Calculated properties

B2 YAu (Pm-3m) by optB86b-vdW -> unit-cell parameter a 3.571 angstrom; vs measured: a = 3.559 Å (CsCl type, 298 K)
FeCr2O4 (iron chromite) (Fd-3m) by r2SCAN+rVV10 -> volume per atom 10.3 Å3/atom; vs measured: volume = 10.50 Å³/atom (diffraction)